DFT results

Compound; Symmetry; measured; Theory; Longitudinal sound velocity vl (polycrystalline) [km/s]; vt (polycrystal) [km/s]; Debye temperature derived from elastic moduli [K]
SiSb₂; Pa3̄; -; PET-OMAD-S (machine-learned potential); 3.738; 1.764; 204.1
rocksalt ZrB; Fm3̄m; -; PET-OMat-S (machine-learned potential); 6.379; 3.081; 420.4
ε-FeSi; P2₁3; Debye temperature = 690 K (from elastic constants, ultrasonic elastic constants); WC; 7.911; 4.580; 685.4
Mn; Fm3̄m; "Mn (A12, I-43m): transverse speed of sound = 3280 m/s; Mn (I-43m): longitudinal speed of sound = 5.56 km/s (298 K), Debye temperature = 410 K (low-temperature value)"; SevenNet-l3i5 (machine-learned potential); 7.072; 3.631; 547.9